Simulation summary

Crystal	Symmetry	System	Method	Remark	Result	experiment
SnCaP₂O₈	C2/m	As_P, site fraction 1/6	HISS	-	computed widest gap near the Fermi level 6.371 eV; computed gap between filled and empty levels 6.371 eV	-
SnCa₂O₄	Pbam	-	DD-r2SCANH	-	computed widest gap near the Fermi level 5.762 eV; computed gap between filled and empty levels 5.762 eV	band gap = 5.05 eV
CdSnSiO5	C2/c	-	HSE06 hybrid DFT	-	computed widest gap near the Fermi level 4.179 eV; computed gap between filled and empty levels 4.179 eV	-
chalcopyrite AlCuSe₂	-	-	HSEsol	-	computed widest gap near the Fermi level 2.288 eV; computed gap between filled and empty levels 2.288 eV	band gap = 2.67 eV (chalcopyrite)
Al₂GaSc₃N₆	P3m1	-	HSE06 hybrid DFT	-	computed widest gap near the Fermi level 4.053 eV; computed gap between filled and empty levels 4.053 eV	-
AlInPSb	P1	V_Al⁰ (site 4 of 4), 32-site supercell	r2SCAN+D4	-	computed widest gap near the Fermi level 0.539 eV; computed gap between filled and empty levels 0.000 eV	-
Ga₈P₅Sb₃	Pm	V_Ga⁰ (site 5 of 8), 32-site supercell	r2SCAN meta-GGA	-	computed widest gap near the Fermi level 0.272 eV; computed gap between filled and empty levels 0.000 eV	-
wurtz-stannite ZnCu₂SiS₄	-	-	r2SCANh	-	computed widest gap near the Fermi level 2.526 eV; computed gap between filled and empty levels 2.526 eV	optical gap = 3.25 eV (orthorhombic wurtz-stannite, optical band edge)
MnSr₃N₃	Cmcm	-	GGA-PBEsol	doubtful	computed widest gap near the Fermi level 0.395 eV	-
wolframite-type TaGaO₄	P2/c	Se_O (next to 1 Ga and 2 Ta), site fraction 1/16	HSE06 hybrid DFT	-	computed widest gap near the Fermi level 3.071 eV; computed gap between filled and empty levels 3.071 eV	undoped TaGaO4 (P2/c): band gap = 4.61 eV (powder, diffuse reflectance)
Ga₂In₃N₅	Cm	Nᵢ⁰, 30-site supercell	HSE06 hybrid DFT	doubtful: the moment doesn't fit the electron count, so bands are partly filled on this k-mesh	computed widest gap near the Fermi level 0.552 eV; computed gap between filled and empty levels 0.000 eV; net spin moment of the cell 1.5 μB; largest spin moment on one atom 0.483 μB	-
Al₅Ga₂PAs₆	Cm	P_Ga⁰ (next to 4 As), 28-site supercell	HSE06 hybrid DFT	-	computed widest gap near the Fermi level 0.792 eV; computed gap between filled and empty levels 0.407 eV	-
In3Al5PAs7	Pm	neutral In vacancy (site 2 of 3), 32-atom cell	HSE06 hybrid DFT	-	computed widest gap near the Fermi level 0.997 eV; computed gap between filled and empty levels 0.000 eV	-
Cd₄MgSeTe₄	Cm	As_Te (site 3 of 4), site fraction 1/12	GGA-PBEsol	-	computed widest gap near the Fermi level 0.714 eV; computed gap between filled and empty levels 0.000 eV	-
Al₄CdP₄Se	R3m	V_P⁰ (site 2 of 4), 40-site supercell	HISS	doubtful	computed widest gap near the Fermi level 0.990 eV; net spin moment of the cell 0.500 μB; largest spin moment on one atom 0.054 μB	-
ScSbO₄	C2/c	Se_O (next to 2 Sb and 1 Sc), site fraction 1/16	LC-ωPBE	-	computed widest gap near the Fermi level 9.006 eV; computed gap between filled and empty levels 9.006 eV	-